Computed values

Ir4Ru5 (I4/mmm) | DFT (PBEsol) | density ρ: 17.23 g cm⁻³ | mean distance to the closest neighbouring atom: 2.666 Å | unit-cell parameter a: 8.047 Å | cell parameter along the c axis: 3.794 Å | avg. distance from Ru to its 12 NNs: 2.680 Å
CdNb₂O₆ (C2/m) | DFT (r2SCAN) | density ρ: 5.427 g cm⁻³ | mean distance to the closest neighbouring atom: 1.905 Å | unit-cell parameter a: 9.996 Å | unit cell dimension b: 3.787 Å | cell parameter along the c axis: 7.059 Å | conventional unit cell angle β: 115.5 °; vs observed: CdNb2O6 (Pbcn): density 5.93 g/cm³ (single crystal, 290 K)
MgZn3Hf4N8 (C2) | hybrid DFT (HSE06) | density ρ: 7.980 g cm⁻³ | mean distance to the closest neighbouring atom: 2.054 Å | unit-cell parameter a: 6.703 Å | unit cell dimension b: 9.690 Å | cell parameter along the c axis: 6.705 Å | conventional unit cell angle β: 90.03 °
Pb₄CdS₅ (Immm) | hybrid DFT (HSE06) | density ρ: 7.227 g cm⁻³ | mean distance to the closest neighbouring atom: 2.848 Å | unit-cell parameter a: 4.113 Å | unit cell dimension b: 5.923 Å | cell parameter along the c axis: 20.78 Å | avg. distance from S to its 6 NNs: 2.939 Å
Nb₅Co₆Pt (Immm) | DFT (r2SCAN) | density ρ: 10.14 g cm⁻³ | mean distance to the closest neighbouring atom: 2.519 Å | unit-cell parameter a: 4.284 Å | unit cell dimension b: 6.227 Å | cell parameter along the c axis: 12.44 Å | avg. distance from Co to its 13 NNs: 2.752 Å
ordered PtSe₀.₂₅S₀.₇₅ (Pm3̄m) | DFT (r2SCAN) | density ρ: 12.08 g cm⁻³ | mean distance to the closest neighbouring atom: 2.541 Å | unit-cell parameter a: 5.083 Å | avg. distance from S to its 6 NNs: 2.541 Å | avg. distance from Se to its 6 NNs: 2.541 Å
LiCa2Y3S6 (C2/m) | DFT (r2SCAN) | density ρ: 3.522 g cm⁻³ | mean distance to the closest neighbouring atom: 2.763 Å | unit-cell parameter a: 6.776 Å | unit cell dimension b: 11.73 Å | cell parameter along the c axis: 6.861 Å | conventional unit cell angle β: 109.2 °
TiWCoPtSi₄ (Cm) | DFT (r2SCAN) | density ρ: 8.919 g cm⁻³ | mean distance to the closest neighbouring atom: 2.404 Å | unit-cell parameter a: 9.968 Å | unit cell dimension b: 6.299 Å | cell parameter along the c axis: 8.669 Å | conventional unit cell angle β: 125.1 °
ordered Mg₀.₄Zn₀.₂Cd₀.₄O (Cm) | DFT (r2SCAN) | density ρ: 5.162 g cm⁻³ | mean distance to the closest neighbouring atom: 2.014 Å | unit-cell parameter a: 17.50 Å | unit cell dimension b: 3.337 Å | cell parameter along the c axis: 4.797 Å | conventional unit cell angle β: 105.9 °
Au₄Li₂Pd (Immm) | DFT (r2SCAN) | density ρ: 13.50 g cm⁻³ | mean distance to the closest neighbouring atom: 2.787 Å | unit-cell parameter a: 2.809 Å | unit cell dimension b: 3.987 Å | cell parameter along the c axis: 19.95 Å | avg. distance from Li to its 12 NNs: 2.819 Å
ordered NbMnNiAl₀.₇₅Ga₀.₂₅ (P4̄3m) | DFT (r2SCAN) | density ρ: 7.701 g cm⁻³ | mean distance to the closest neighbouring atom: 2.574 Å | unit-cell parameter a: 5.950 Å | avg. distance from Al to its 8 NNs: 2.575 Å | avg. distance from Ga to its 8 NNs: 2.582 Å
TaNb7N12 (Pm) | DFT (r2SCAN) | density ρ: 8.302 g cm⁻³ | mean distance to the closest neighbouring atom: 2.119 Å | unit-cell parameter a: 8.132 Å | unit cell dimension b: 2.991 Å | cell parameter along the c axis: 8.219 Å | conventional unit cell angle β: 90.55 °
AgRh₃Ni₃Pt₂ (Cm) | DFT (r2SCAN) | density ρ: 13.24 g cm⁻³ | mean distance to the closest neighbouring atom: 2.599 Å | unit-cell parameter a: 11.49 Å | unit cell dimension b: 3.730 Å | cell parameter along the c axis: 8.119 Å | conventional unit cell angle β: 134.9 °
ordered VSe₀.₂₅S₀.₇₅ (Pm) | DFT (r2SCAN) | density ρ: 5.564 g cm⁻³ | mean distance to the closest neighbouring atom: 2.345 Å | unit-cell parameter a: 5.815 Å | unit cell dimension b: 3.257 Å | cell parameter along the c axis: 5.971 Å | conventional unit cell angle β: 90.58 °
ordered Mg₀.₇₅Zn₀.₂₅Te (Cm) | DFT (PBEsol) | density ρ: 4.207 g cm⁻³ | mean distance to the closest neighbouring atom: 2.710 Å | unit-cell parameter a: 16.62 Å | unit cell dimension b: 4.476 Å | cell parameter along the c axis: 7.787 Å | conventional unit cell angle β: 117.8 °
ordered Zr₀.₄Ti₀.₆O (C2/m) | DFT (r2SCAN) | density ρ: 5.631 g cm⁻³ | mean distance to the closest neighbouring atom: 2.103 Å | unit-cell parameter a: 9.558 Å | unit cell dimension b: 4.320 Å | cell parameter along the c axis: 6.014 Å | conventional unit cell angle β: 105.3 °
Sn₂PtSe₂S₄ (Cm) | HSE06+D3 | density ρ: 5.742 g cm⁻³ | mean distance to the closest neighbouring atom: 2.485 Å | unit-cell parameter a: 13.66 Å | unit cell dimension b: 3.657 Å | cell parameter along the c axis: 8.641 Å | conventional unit cell angle β: 105.7 °
Ca₂AgAuPb₄ (P4̄m2) | DFT (r2SCAN) | density ρ: 9.521 g cm⁻³ | mean distance to the closest neighbouring atom: 3.122 Å | avg. distance from Ag to its 12 NNs: 3.164 Å | avg. distance from Au to its 12 NNs: 3.164 Å
Li₃SbO₄ (P2/c) | hybrid DFT (HSE06) | density ρ: 4.550 g cm⁻³ | mean distance to the closest neighbouring atom: 1.995 Å | unit-cell parameter a: 5.117 Å | unit cell dimension b: 6.080 Å | cell parameter along the c axis: 5.109 Å | conventional unit cell angle β: 108.4 °; vs observed: a = 5.158, b = 6.092, c = 5.14 Å (powder, X-ray Rietveld refinement, on the paper's own axes)
Pt₃AuPd₂Cu₆ (I4mm) | DFT (r2SCAN) | density ρ: 14.02 g cm⁻³ | mean distance to the closest neighbouring atom: 2.620 Å | unit-cell parameter a: 3.966 Å | cell parameter along the c axis: 20.73 Å | avg. distance from Pt to its 12 NNs: 2.691 Å | avg. distance from Au to its 12 NNs: 2.705 Å
K₃AgH₄ (Imm2) | hybrid DFT (HSE06) | density ρ: 2.356 g cm⁻³ | mean distance to the closest neighbouring atom: 2.094 Å | unit-cell parameter a: 6.075 Å | unit cell dimension b: 8.486 Å | cell parameter along the c axis: 6.266 Å | avg. distance from K to its 3 NNs: 2.736 Å
Ag₅AuSn₂ (Amm2) | DFT (r2SCAN) | density ρ: 10.47 g cm⁻³ | mean distance to the closest neighbouring atom: 2.846 Å | unit-cell parameter a: 9.273 Å | unit cell dimension b: 3.044 Å | cell parameter along the c axis: 10.94 Å | avg. distance from Au to its 8 NNs: 2.895 Å
TaMo₅W₃ (Imm2) | DFT (r2SCAN) | density ρ: 13.97 g cm⁻³ | mean distance to the closest neighbouring atom: 2.727 Å | unit-cell parameter a: 3.173 Å | unit cell dimension b: 9.529 Å | cell parameter along the c axis: 9.532 Å | avg. distance from W to its 8 NNs: 2.749 Å
Y4Pt6ZnPdCd4 (Cm) | DFT (r2SCAN) | density ρ: 11.11 g cm⁻³ | mean distance to the closest neighbouring atom: 2.771 Å | unit-cell parameter a: 19.28 Å | unit cell dimension b: 4.584 Å | cell parameter along the c axis: 7.972 Å | conventional unit cell angle β: 114.3 °
NiPd₇Al₈ (R3) | DFT (r2SCAN) | density ρ: 7.495 g cm⁻³ | mean distance to the closest neighbouring atom: 2.523 Å | unit-cell parameter a: 6.849 Å | cell parameter along the c axis: 16.68 Å | avg. distance from Pd to its 7 NNs: 2.597 Å | avg. distance from Ni to its 7 NNs: 2.539 Å
Y₃Sn₃Ge (Cmcm) | DFT (r2SCAN) | density ρ: 6.281 g cm⁻³ | mean distance to the closest neighbouring atom: 3.005 Å | unit-cell parameter a: 4.155 Å | unit cell dimension b: 11.36 Å | cell parameter along the c axis: 15.58 Å | avg. distance from Ge to its 8 NNs: 3.056 Å
Rb4Cd2PbSn (Amm2) | DFT (PBEsol) | density ρ: 4.566 g cm⁻³ | mean distance to the closest neighbouring atom: 3.314 Å | unit-cell parameter a: 6.621 Å | unit cell dimension b: 11.33 Å | cell parameter along the c axis: 8.656 Å | avg. distance from Cd to its 2 NNs: 2.795 Å
Cs4IrS4 (C2/m) | DFT (PBEsol) (remark: not the ground state) | density ρ: 4.592 g cm⁻³ | mean distance to the closest neighbouring atom: 2.792 Å | unit-cell parameter a: 11.13 Å | unit cell dimension b: 7.853 Å | cell parameter along the c axis: 7.185 Å | conventional unit cell angle β: 101.1 °
Cd₂ZnHg₃S₃Se₃ (Cm) | DFT (r2SCAN) | density ρ: 6.432 g cm⁻³ | mean distance to the closest neighbouring atom: 2.533 Å | unit-cell parameter a: 18.35 Å | unit cell dimension b: 4.188 Å | cell parameter along the c axis: 8.463 Å | conventional unit cell angle β: 103.5 °
ordered CdGa₄Sb₄Te₀.₅S₀.₅ (Pm) | DFT (r2SCAN) | density ρ: 5.479 g cm⁻³ | mean distance to the closest neighbouring atom: 2.612 Å | unit-cell parameter a: 7.504 Å | unit cell dimension b: 4.355 Å | cell parameter along the c axis: 17.94 Å | conventional unit cell angle β: 97.86 °
YRu₄As₂P₁₀ (P1) | DFT (r2SCAN) | density ρ: 5.895 g cm⁻³ | mean distance to the closest neighbouring atom: 2.365 Å | unit-cell parameter a: 7.034 Å | unit cell dimension b: 7.036 Å | cell parameter along the c axis: 7.038 Å | avg. distance from P to its 4 NNs: 2.344 Å
Sr₄Pd₄Au₄As₄Bi₃Sb (I4mm) | DFT (r2SCAN) | density ρ: 9.119 g cm⁻³ | mean distance to the closest neighbouring atom: 2.818 Å | unit-cell parameter a: 6.715 Å | cell parameter along the c axis: 21.10 Å | avg. distance from Sb to its 5 NNs: 2.641 Å | avg. distance from Bi to its 5 NNs: 2.782 Å